Computed values

CaLa2Zn in P4/mmm, -1.6% biaxial strain in the (100) plane
functional: HSE06
volume: 33.7 Å³ per atom

Ti2Sn in P63/mmc, +1.5% biaxial strain in the (0001) plane
functional: LDA
volume: 17.5 Å³ per atom
experimental value: unstrained Ti2Sn (P63/mmc): volume = 17.81 Å³/atom (diffraction)

IrTa$_7$ in No. 200
functional: OFR2
volume: 17.4 Å³ per atom

CuLaY$_2$ in No. 99
functional: LDA
volume: 25.8 Å³ per atom

NbRu$_2$Ti in No. 63
functional: HISS
volume: 14.8 Å³ per atom

NiSi in P63/mmc
functional: GFN1-xTB (tight binding)
volume: 16.5 Å³ per atom
experimental value: NiSi (Pnma): volume = 12.10 Å³/atom (diffraction)

Ag$_8$HfMg$_2$Ti in No. 71
functional: PET-OMAD-S (machine-learned potential)
volume: 17.2 Å³ per atom

Se$_2$Ti in No. 186, -0.8% biaxial strain in the (0001) plane
functional: HSE06+D3(BJ)
volume: 20.4 Å³ per atom
experimental value: unstrained Se2Ti (P-3m1): volume = 21.60 Å³/atom (diffraction)